{"formula": "Ti2SiGe", "sg": "P2/m, monoclinic", "case": "(001) plane strained biaxially by +3%", "xc": "DFT (PBE)", "electronic DOS in a window of about ±0.2 eV centered on the Fermi energy [states/eV per atom]": 0.583, "strain-induced change in total energy [meV atom⁻¹]": 17.74, "mean in-plane normal stress in the tension-positive convention [GPa]": 5.743}
{"formula": "TiCrCN", "sg": "R3m, rhombohedral", "case": "constrained to the TiMoCN lattice", "xc": "r2SCAN+rVV10", "electronic DOS in a window of about ±0.2 eV centered on the Fermi energy [states/eV per atom]": 0.319, "average v_F [10⁵ m/s]": 3.510, "spin polarisation near the Fermi level [%]": 46.57, "highest spin moment of any atom [μ_B]": 2.705}
{"formula": "NbSiC2", "sg": "R3m, rhombohedral", "case": "strained +6.75% in shear between [1-100] and [11-20]", "xc": "DFT (PBEsol)", "electronic DOS in a window of about ±0.2 eV centered on the Fermi energy [states/eV per atom]": 0.468, "average v_F [10⁵ m/s]": 3.367}
{"formula": "L21 TiCo2Mn", "case": "strained +3.6% in shear between [110] and [001]", "xc": "rSCAN", "remark": "doubtful", "electronic DOS in a window of about ±0.2 eV centered on the Fermi energy [states/eV per atom]": 0.359, "average v_F [10⁵ m/s]": 3.871, "spin polarisation near the Fermi level [%]": 78.91, "highest spin moment of any atom [μ_B]": 3.283, "strain-induced change in total energy [meV atom⁻¹]": 5.109, "τ [GPa]": 4.465}
{"formula": "Hf2MoNbN4", "sg": "P-6m2, hexagonal", "xc": "DFT (PBEsol)", "electronic DOS in a window of about ±0.2 eV centered on the Fermi energy [states/eV per atom]": 0.416}
{"formula": "ZrN", "sg": "P63/mmc, hexagonal", "case": "(11-20) plane strained biaxially by -1.5%", "xc": "DFT (PBEsol)", "electronic DOS in a window of about ±0.2 eV centered on the Fermi energy [states/eV per atom]": 0.247, "strain-induced change in total energy [meV atom⁻¹]": 9.892, "mean in-plane normal stress in the tension-positive convention [GPa]": -9.045}
{"formula": "Ta2NbSi6", "sg": "C222", "xc": "DFT (PBEsol)", "electronic DOS in a window of about ±0.2 eV centered on the Fermi energy [states/eV per atom]": 0.374}
{"formula": "CaCu5-type LaCo5", "sg": "P6/mmm", "xc": "vdW-DF2", "electronic DOS in a window of about ±0.2 eV centered on the Fermi energy [states/eV per atom]": 1.637, "spin polarisation near the Fermi level [%]": -81.53, "highest spin moment of any atom [μ_B]": 1.437, "observed": "ordered moment = 1.76 μB (for Co, 293 K, time-of-flight neutron powder diffraction)"}
{"formula": "NiSi", "sg": "Pnma", "case": "on the lattice of NiGe", "xc": "DFT (PBEsol)", "electronic DOS in a window of about ±0.2 eV centered on the Fermi energy [states/eV per atom]": 0.341}
{"formula": "Hf2CN", "sg": "R-3m, rhombohedral", "case": "(0001) plane strained biaxially by +1%", "xc": "LAK", "electronic DOS in a window of about ±0.2 eV centered on the Fermi energy [states/eV per atom]": 0.203, "average v_F [10⁵ m/s]": 9.700}
{"formula": "TiMoIr3Co3", "sg": "P-4m2, tetragonal", "case": "(001) plane strained biaxially by +1%", "xc": "LAK", "electronic DOS in a window of about ±0.2 eV centered on the Fermi energy [states/eV per atom]": 0.530, "strain-induced change in total energy [meV atom⁻¹]": 3.562, "mean in-plane normal stress in the tension-positive convention [GPa]": 4.253}
{"formula": "SrAl4", "sg": "I4/mmm, tetragonal", "xc": "DFT (PBEsol)", "electronic DOS in a window of about ±0.2 eV centered on the Fermi energy [states/eV per atom]": 0.256}